Compound  Space group  Case  Functional  Computed band gap [eV]  measured
TiSn2Te6  No. 162  -  HSE06 hybrid DFT  0.00  -
Zr2N2O  No. 139  (101) surface, 3.8 Å film  HISS  4.50  -
MgNiN  P4/mmm  (110) surface, 11.0 Å film  GGA-PBEsol  0.00  -
MoZr2HfC4  No. 160  (11-20) surface, 4.8 Å film  r2SCAN meta-GGA  0.00  -
ThCr2Si2-type Ru2BaAs2  -  (101) surface, 3.9 Å film  r2SCAN meta-GGA  0.18  bulk Ru2BaAs2 (I4/mmm): band gap 0 eV (a metal, no gap)
WRuNi2  I4/mmm  (100) surface, 3.6 Å film  WC  0.00  -
HgScRbBr6  No. 149  (11-20) surface, 7.1 Å film  HSE06 hybrid DFT  3.89  -
BaIrS2  Cmcm  -  HISS  0.00  -
AlPt5  No. 65  (010) surface, 5.8 Å film  BEEF-vdW  0.00  -
InRhO3  Pnma  (100) surface, 10.8 Å film  HSE06 hybrid DFT  1.82  -
Cu2Au  No. 139  (110) surface, 8.6 Å film  HISS+SOC  0.00  -
AlTi2O5  No. 63  (001) surface, 9.7 Å film  GGA-PBEsol  0.00  -